Calculated properties

DFT (r2SCAN) run on CuCd2GaS4 (Cm) finished: formation energy per atom = -0.7 eV per atom
r2SCAN+U+rVV10 run on La3FeO6 (Cmc21) finished: formation energy per atom = -3.3 eV per atom
r2SCAN+U run on wolframite-type gallium orthotantalate finished: formation energy per atom = -2.8 eV per atom
revTPSS run on Nb3Mo3Al2 (R32) finished: formation energy per atom = -0.2 eV per atom
r2SCAN+U run on Bi2NiO6 (P312) finished: formation energy per atom = -1.0 eV per atom
DFT (r2SCAN) run on HfNiBi (Pmma) finished: formation energy per atom = -0.4 eV per atom
DFT (r2SCAN) run on Y3BiS6 (P21/m) finished: formation energy per atom = -1.9 eV per atom
r2SCAN+rVV10 run on CsLuCdTe3 (Cmcm) finished: formation energy per atom = -1.2 eV per atom
DFT (r2SCAN) run on PtGe4 (Ccce) finished: formation energy per atom = 0.0 eV per atom
r2SCAN+rVV10 run on potassium manganese trichloride (Pnma) finished: formation energy per atom = -2.0 eV per atom; vs observed: KMnCl3 (phase not stated): formation enthalpy = -223.4 kcal/mol (298 K, solution calorimetry)
DFT (r2SCAN) run on KSrNb2O6 (P4/mmm) finished: formation energy per atom = -3.0 eV per atom
DFT (r2SCAN) run on Sc4NS3 (Cmmm) finished: formation energy per atom = -2.1 eV per atom
r2SCAN+rVV10 run on TlPdF6 (P-1) finished: formation energy per atom = -1.7 eV per atom
r2SCAN+rVV10 run on CuCd2InSe4 (Cm) finished: formation energy per atom = -0.6 eV per atom
DFT (r2SCAN) run on Ag3SiS4 (Pmn21) finished: formation energy per atom = -0.4 eV per atom
DFT (r2SCAN) run on Al5Si (Cmmm) finished: formation energy per atom = 0.1 eV per atom
DFT (r2SCAN) run on HgCd2O3 (R-3m) finished: formation energy per atom = -1.0 eV per atom
r2SCAN+rVV10 run on cesium fluorosulfonate (P21/c) finished: formation energy per atom = -2.0 eV per atom
DFT (r2SCAN) run on KCuThS3 (Cmcm) finished: formation energy per atom = -1.7 eV per atom
DFT (r2SCAN) run on Dy6TlSi2 (Immm) finished: formation energy per atom = -0.6 eV per atom
HSE06+D3 run on ilmenite magnesium metastannate finished: formation energy per atom = -2.2 eV per atom
HSE06+D3 run on 15R-zinc monosulfide finished: formation energy per atom = -1.0 eV per atom; vs observed: ZnS (F-43m): formation enthalpy = -206 kJ/mol (298 K, thermochemical tables)
r2SCAN+rVV10 run on AuSb3 (R-3m) finished: formation energy per atom = 0.0 eV per atom
DFT (r2SCAN) run on Fe2Pt5 (C2/c) finished: formation energy per atom = -0.2 eV per atom
DFT (r2SCAN) run on MgHg2CdTe4 (I-42m) finished: formation energy per atom = -0.5 eV per atom
r2SCAN+rVV10 run on ZrGeTe (P4/nmm) finished: formation energy per atom = -0.9 eV per atom
DFT (r2SCAN) run on Nb2Sb24O41 (P222) finished: formation energy per atom = -1.5 eV per atom
DFT (r2SCAN) run on Cd2As3I (C2/c) finished: formation energy per atom = -0.3 eV per atom
DFT (r2SCAN) run on ZnGa2GeN4 (I-42m) finished: formation energy per atom = -0.5 eV per atom
DFT (r2SCAN) run on Mg2GaAsN4 (Pmn21) finished: formation energy per atom = -0.6 eV per atom
r2SCAN+rVV10 run on CsPb3Bi (I4mm) finished: formation energy per atom = -0.2 eV per atom
r2SCAN0 run on barium lutetium tantalate (Fm-3m) finished: formation energy per atom = -3.5 eV per atom